Calculations on wurtzite mercury(II) telluride (P6₃mc) with PET-MAD-S 1.6+D3(BJ) (machine-learned potential) (remark: without LO-TO splitting) yield a top zone-centre optical mode of 144 cm⁻¹. Experiment gives HgTe (zinc blende, F-43m) a highest zone-centre phonon of 116 cm⁻¹ (film, 1.5 K, resonant Raman scattering).